Calculated properties

1. YLa5Sb6 (010) [C2/m], 20.4 Å film: DFT (PBEsol) surface energy σ 1.04 J m⁻²
2. CoLuH3 (100) [Cmcm], 5.3 Å film: HSEsol net magnetization 0.33 μ_B/atom
3. LiLuTe2 [R-3m], (11-20) surface, 18.9 Å film: r²SCAN+SOC (remark: doubtful: it includes the strain energy of another functional's geometry) surface energy σ 0.64 J m⁻²
4. AlAgZr [Cmcm]: HSE06 hybrid DFT theoretical energy band gap 0.00 eV
5. W3Ta4Ti4 (100) [C2/m], 14.4 Å film: optPBE-vdW average DOS within approximately ±0.2 eV of the Fermi level 1.338 states/eV per atom
6. Y2CsF7 [Cmmm], neutral F monovacancy (V_F) (site 2 of 3), 40-atom cell: HSE06 hybrid DFT theoretical maximum gap around the Fermi energy 5.759 eV, theoretical gap between the highest occupied and lowest unoccupied levels 1.550 eV, total spin moment ms of the cell 1 Bohr magnetons, maximum spin magnetic moment on a single atom 0.051 Bohr magnetons
7. perovskite NbCaO3: OFR2 average DOS within approximately ±0.4 eV of the Fermi level 0.358 states/eV per atom
8. stibnite diantimony trisulfide: DFT-LDA theoretical maximum gap around the Fermi energy 1.192 eV, theoretical gap between the highest occupied and lowest unoccupied levels 1.192 eV [measured: band gap = 1.72 eV (orthorhombic, 298 K, direct)]
9. Pd3TlH [Pm-3m]: DFT (PBEsol) average DOS within approximately ±0.4 eV of the Fermi level 0.167 states/eV per atom
10. V2MgSe4 [C2/m]: HSE06 hybrid DFT theoretical energy band gap 0.00 eV
11. D019 SnNi3: r2SCAN meta-GGA average DOS within approximately ±0.2 eV of the Fermi level 0.573 states/eV per atom
12. dicobalt nitride (100) [Pnnm], 8.4 Å film: HSE06 hybrid DFT (remark: doubtful: it includes the strain energy of another functional's geometry) surface energy σ 2.13 J m⁻²
13. SnBe2SiSb4 [I-4]: HSE06 hybrid DFT mh* (harmonic average over directions) 0.163 m₀
14. PtIr8 [I4/mmm]: HSE03 theoretical energy band gap 0.00 eV
15. Pd10ZnCuBi2 [I4/mmm]: PET-OMat-S (machine-learned potential) bulk modulus B 125 GPa
16. half-Heusler PbAuHo: PET-OMat-S (machine-learned potential) V/N 26.4 Å^3/atom [measured: volume = 25.27 Å³/atom (diffraction)]
17. Ni6Mn5Fe [C2/m]: HSE06 hybrid DFT (remark: doubtful: it includes the strain energy of another functional's geometry) E_f 0.17 eV per atom
18. SnMnNa2Se4 [I-4], neutral Na monovacancy (V_Na) (site 2 of 2), 32-atom cell: DD-r²SCANH theoretical maximum gap around the Fermi energy 2.139 eV, total spin moment ms of the cell 1 Bohr magnetons, maximum spin magnetic moment on a single atom 4.485 Bohr magnetons
19. SnSi3 [P-4m2], neutral Si monovacancy (V_Si) (site 1 of 5), 24-atom cell, Sn-rich: r2SCAN meta-GGA E_f 2.54 eV
20. SrCo2GeP [I4mm], (100) surface, 7.5 Å film: DFT (PBEsol) theoretical energy band gap 0.00 eV
21. MoWS3Te [Pm], freestanding sheet, 1 layer: G0W0+BSE lowest direct exciton binding energy 0.513 eV, excitation energy of the lowest-lying bright excitonic state 1.807 eV
22. FeMn3Y2Si4 [P-4m2], Ni-on-Fe substitution (Ni_Fe), 1 in 4: HSE06 hybrid DFT average DOS within approximately ±0.4 eV of the Fermi level 0.288 states/eV per atom, degree of spin polarisation around EF -24.18 %, total spin moment ms of the cell 53.55 Bohr magnetons, maximum spin magnetic moment on a single atom 4.088 Bohr magnetons
23. RhSc5Mg4 [P4/mmm]: DFT (PBEsol) (remark: without LO-TO splitting) highest-frequency Γ mode without LO–TO splitting 277 cm⁻¹
24. Ge4Si [Cm], P-on-Si substitution (P_Si) (site 2 of 2), 1 in 6: HSE06 hybrid DFT theoretical maximum gap around the Fermi energy 0.802 eV, theoretical gap between the highest occupied and lowest unoccupied levels 0.000 eV [measured: undoped Ge0.8Si0.2 (diamond, random alloy, Fd-3m): band gap = 0.85 eV (300 K)]
25. SnGeSe2, neutral Ge monovacancy (V_Ge) (site 1 of 2) in a sheet, 32-atom cell: HSE06 hybrid DFT (remark: doubtful: the k-mesh, or the interpolation on it, may be too coarse) electron affinity (EA) 4.59 eV
26. Nb2Cu3O8 [P-1], Mo-on-Nb substitution (Mo_Nb), 1 in 4: HSE06 hybrid DFT (remark: not the ground state; doubtful: it includes the strain energy of another functional's geometry) substitution energy E_sub 3.30 eV
27. RhPt2Al3 [P4/mmm], (110) surface, 10.3 Å film: HSE06 hybrid DFT theoretical energy band gap 0.00 eV
28. Cu3Ag5 [Cm], neutral Cu monovacancy (V_Cu) (next to 8 Ag and 4 Cu), 32-atom cell, Cu-rich: TM (remark: doubtful: it includes the strain energy of another functional's geometry) E_f 1.14 eV
29. CuNiNb6 (100) [I4/mmm], 6.9 Å film: WC average DOS within approximately ±0.2 eV of the Fermi level 1.209 states/eV per atom
30. CsRb4CuSb2 [R-3m]: TPSS (remark: doubtful: it includes the strain energy of another functional's geometry) alloy formation enthalpy from the R-3m parent compounds Cs5CuSb2 and Rb5CuSb2 -6.709 meV atom⁻¹
31. IrBaSbO6 [P312]: HSE06 hybrid DFT mh* (harmonic average over directions) 2.239 m₀, maximum spin magnetic moment on a single atom 1.035 Bohr magnetons
32. C3N [Cmmm], neutral N vacancy, 32-atom cell: HSE06+D3(BJ) theoretical maximum gap around the Fermi energy 0.243 eV, theoretical gap between the highest occupied and lowest unoccupied levels 0.243 eV, total spin moment ms of the cell 3 Bohr magnetons